Computed values

compound & space group & system & theory & remark & result & experiment \\
\hline
Zn2Si2S3Te3 & C2/m, No. 12 & - & rev-vdW-DF2 & - & formation energy -0.3 eV per atom & - \\
rhodochrosite (MnCO3) & R-3c & +1% uniaxial strain along [11-20] & DFT-PBEsol & - & mean transverse strain -0.361 % & - \\
rutile GeO2 & - & P = 5 GPa & DFT-PBE & - & shear modulus (Hill average) 128.2 GPa; Young's modulus (Hill average) 324.7 GPa; elastic constant C11 289.2 GPa; elastic constant C12 180.8 GPa; elastic constant C13 169.6 GPa & GeO2 (rutile structure, P42/mnm) at ambient pressure: C11 337.2 GPa (298 K), C12 188.2 GPa (298 K), C13 187.4 GPa (298 K); GeO2 (rutile, P42/mnm) at ambient pressure: shear modulus 150.9 GPa (293 K, Hill average of single-crystal elastic constants, ultrasonic pulse); GeO2 (tetragonal, P42/mnm) at ambient pressure: Young's modulus 378 GPa (isotropic average) \\
HfNbV2O8 & P2, No. 3 & FM ordering & optB86b-vdW & doubtful: it includes the strain energy of another functional's geometry & formation energy -2.9 eV per atom & - \\
LaRuSi3 & I4mm, No. 107 & - & DFT-PBE & - & formation energy -0.7 eV per atom & - \\
InGa7Se7S & P3m1, No. 156 & - & PBE+D3(BJ) & - & hole mass (harmonic mean over directions) 0.236 m_e & - \\
Er & Fm-3m, No. 225 & -0.8% uniaxial strain parallel to [001] & DFT-PBEsol & - & volume 30 Å³ per atom & unstrained Er (P63/mmc): volume 30.64 Å³/atom (diffraction) \\
ordered Hf0.25Zr0.75O2 & P-4m2, No. 115 & ε_biax = -1.5% in the (001) plane & DFT-PBEsol & - & electron effective mass 0.85 electron masses & - \\
Al3GaO6 & R-3 & R-3 order with 29% unlike pairs & DFT-PBEsol & - & formation energy -2.8 eV per atom & - \\
open-framework Si (Si24) & - & - & Tersoff (force field) & - & shear modulus (Hill average) 36.32 GPa; Young's modulus (Hill average) 95.13 GPa; Poisson's ratio (Hill average) 0.310; Vickers hardness (empirical estimate) 5.484 GPa; longitudinal speed of sound in a polycrystal 7.880 km/s; transverse speed of sound in a polycrystal 4.137 km/s & Si (Fd-3m): shear modulus 64.1 GPa, Young's modulus 165 GPa (single crystal, whisker), Poisson's ratio 0.23 (polycrystal), longitudinal speed of sound 8600 m/s, transverse speed of sound 5.34 km/s; Si (cubic, Fd-3m): Knoop hardness 1150 kgf/mm² (298 K) \\
InAl4P5 & R3m & - & PET-OMAD-S (machine-learned potential) & without LO-TO splitting & highest zone-center phonon 462 cm⁻¹ & - \\
Li2TaNbO6 & R3, No. 146 & -1% uniaxial strain parallel to [0001] & DFT-PBEsol & - & volume 10 Å³ per atom & - \\
Eu3Au8Sn4 & P6_3mc, No. 186 & - & PBE+U & - & lattice constant a 9.931 Å; lattice constant c 8.337 Å & - \\
rock-salt GaAs & Fm-3m, No. 225 & - & DFT-PBEsol & - & density of states within about 0.2 eV of the Fermi level 0.547 states/eV per atom; mean Fermi velocity 9.818 10⁵ m/s; shear modulus (Hill average) 23.95 GPa; Young's modulus (Hill average) 65.36 GPa; energy relative to the wurtzite structure 239.2 meV/atom & GaAs (F-43m): Young's modulus 123 GPa; GaAs (phase not stated): shear modulus 46.6 GPa (isotropic average) \\
GaN & - & nanosheet & DFT-r2SCAN & - & theoretical band gap 2.7 eV & - \\
beta-WB & Cmcm & - & DFT-PBEsol & - & density of states within about 0.2 eV of the Fermi level 0.400 states/eV per atom; mean Fermi velocity 6.643 10⁵ m/s & - \\